Calculated properties

Calculations on KMgGaF6 (#74) with DFT (r2SCAN) yield a formation energy of -3.28 eV atom⁻¹.

With DFT (r2SCAN), we obtain for Mg2Ga9Sn (#123) an electronic density of states at the Fermi level N(EF) of 0.35 per eV per atom.

Calculations on Nb12Bi3Sb (#47) with DFT (r2SCAN) yield a cell volume per atom of 19.0 Å^3/atom.

Calculations on VMoNiIr (#47) with DFT (r2SCAN) yield a G-modulus of 130 GPa, an E of 338 GPa, a Poisson's ratio of 0.30, a ρ of 12.5 g/cm³, a modulus of hydrostatic compression of 277 GPa and a universal anisotropy index (5G_V/GR + KV/KR − 6) of 1.2.

Calculations on Sr2Pt3GaAl4 (#115) with DFT (r2SCAN) yield a Sr 4d partial density of states at the Fermi level per eV per Sr atom of 0.53, a Pt 5d partial density of states at the Fermi level per eV per Pt atom of 0.25, a Ga 4s partial density of states at the Fermi level per eV per Ga atom of 0.045, a Ga 4p partial density of states at the Fermi level per eV per Ga atom of 0.26 and an Al 3p partial density of states at the Fermi level per eV per Al atom of 0.52.

With r²SCAN+rVV10 shifted to the HSE06 gap, we obtain for NbIrSe4 (#8) a n(589 nm) at 6° from the a axis of 3.72, a n(589 nm) nearly ⊥ ab of 4.22 and a nb(589 nm) of 4.28.

Calculations on LaRuSn (#62) with DFT (r2SCAN) yield a cell volume per atom of 23.2 Å^3/atom.

Calculations on LaPdF6 (#2) with DFT (r2SCAN) yield a minimum palladium–fluorine bond distance d_min of 1.94 Å and a minimum lanthanum–fluorine bond distance d_min of 2.44 Å.

With DFT (r2SCAN), we obtain for SrP5 (#11) a Sr 4d partial density of states at the Fermi level per eV per Sr atom of 0.19 and a P 3p partial density of states at the Fermi level per eV per P atom of 0.37.

With DFT (r2SCAN), we obtain for Pd8SiAs2 (#12) an electronic density of states at the Fermi level N(EF) of 0.35 per eV per atom.

Calculations on La3ZrAl8 (#160) with DFT (r2SCAN) (remark: metallic, and in good metals electrons carry most of the heat) yield a bulk-to-shear modulus ratio of 1.50, a longitudinal sound velocity of 5.62 km/s, a transverse sound velocity of 3.33 km/s, an average acoustic velocity of 3.69 km/s, a Debye temperature (ΘD) of 397 K and a κ_min of 0.89 W/(m·K).

Calculations on RbCoFeF6 (#2) with r²SCAN+U yield a formation energy of -2.67 eV atom⁻¹.

With DFT (r2SCAN), we obtain for Ac2HgOsO8 (#12) an average electron effective mass of 1.50 m₀.

With DFT (r2SCAN), we obtain for Nb2V3P2 (#12) a mean Bader atomic volume of niobium of 15.6 Å^3, a mean Bader atomic volume of vanadium of 11.2 Å^3 and a mean Bader atomic volume of phosphorus of 17.1 Å^3.

With hybrid DFT (HSE06), we obtain for CdS (#160) a computed bandgap energy of 2.17 eV. When CdS (P63mc) is measured, the band gap is 2.42 eV.

Calculations on CoPt(NH3)4(C2O4)2·4H2O (#23) with r²SCAN+U+rVV10 yield a cell volume per atom of 9.0 Å^3/atom.